Simulation summary

Task: estimate the LDA result for Sr₃Ru₂SnO₉ in P4/mmm.
Answer: total magnetic moment per atom 0.0 Bohr magnetons per atom

Task: estimate the r²SCAN result for CaAl₂SnO₆ in R32.
Answer: cell parameter a 5.202 Å, lattice constant c 12.78 Å, density 5.135 g/cm³, average distance from each atom to its closest neighbor 1.936 Å, minimum first-shell distance around Ca 2.231 Å and longest Ca bond length in the first coordination shell 2.231 Å

Q: What does CHGNet 0.3.0 (machine-learned potential) give for wurtzite GaP (+2% biaxial strain in the (10-10) plane, other dimensions held)?
A: The lowest Γ-point phonon frequency excluding acoustic modes (imaginary reported as negative) is 67.89 cm-1.

Q: What does GGA-PBE give for hexagonal La₂O₃ in P3̄m1 (+2% biaxial strain in the (0001) plane)?
A: The V/N is 17 Å³ per atom.
As measured, unstrained La2O3 (Ia-3) has a volume of 18.62 Å³/atom (diffraction).

Q: What does GGA-PBEsol give for SnSiO₄ in C2 (+3% uniaxial strain along [001])?
A: The longest Sn bond length in the first coordination shell is 1.945 Å and the mean ε_trans is -0.428 %.

Q: What does GFN1-xTB (tight binding) give for NbW₂MoS₈ in P6̄m2?
A: The theoretical energy gap is 0.0 eV.

Task: estimate the LDA result for rutile GeO2 in P42/mnm (at 16 GPa).
Answer: cell parameter a 4.286 Å, lattice constant c 2.841 Å, density 6.659 g/cm³, average distance from each atom to its closest neighbor 1.844 Å, minimum first-shell distance around O 1.844 Å and longest O bond length in the first coordination shell 1.851 Å
In the lab, GeO2 (P42/mnm) at ambient pressure shows a = 4.396 Å (298 K, X-ray powder diffraction). In the lab, GeO2 (rutile, P42/mnm) at ambient pressure shows a density of 6.2777 g/cm³ (298 K, X-ray density).

Q: What does PBE+U give for Sr₂CoB₂O₆ in P2₁/c?
A: The cell parameter a is 5.905 Å, the lattice constant b is 8.867 Å, the lattice constant c is 6.157 Å and the β angle of the conventional unit cell is 117.4 degrees.

Task: estimate the rSCAN result for Cs2Pb2Cl3Br3 in Pmm2.
Answer: theoretical energy gap 2.1 eV
In the lab, CsPbBr1.5Cl1.5 (alloy, Pnma) shows a band gap of 2.72 eV.

Q: What does r²SCAN give for cubic perovskite BaMoO₃ in Pm3̄m (at 4 GPa)?
A: The V/N is 13 Å³ per atom.

Task: estimate the PBE+U result for Fe₂ReOsO₈ in P2₁/m.
Answer: cell parameter a 5.771 Å, lattice constant b 6.559 Å, lattice constant c 7.524 Å and β angle of the conventional unit cell 112.6 degrees

Q: What does r²SCAN give for ZrTi in Pm-3m?
A: The DOS within ~0.2 eV of E_F is 2.127 states/eV per atom and the mean carrier speed at the Fermi energy is 3.125 10⁵ m/s.

Task: estimate the GGA-PBEsol result for GdFe₂ in F4̄3m.
Answer: cell parameter a 7.126 Å, density 9.872 g/cm³ and average distance from each atom to its closest neighbor 2.662 Å

Q: What does r²SCAN give for HfNb₃Ge₄ in Pmmn (remark: doubtful: it includes the strain energy of another functional's geometry)?
A: The heat of formation is -0.3 eV/atom.

Q: What does GGA-PBE give for Sc₃GaO₆ in R3 (on the lattice of In3GaO6)?
A: The average distance from each atom to its closest neighbor is 2.072 Å and the avg. NN distance at the Sc site (6 neighbors) is 2.186 Å.

Task: estimate the PET-OMat-S (machine-learned potential) result for TaRuCoNi in F4̄3m (remark: without LO-TO splitting).
Answer: maximum zone-center phonon frequency (no LO-TO splitting) 180 cm-1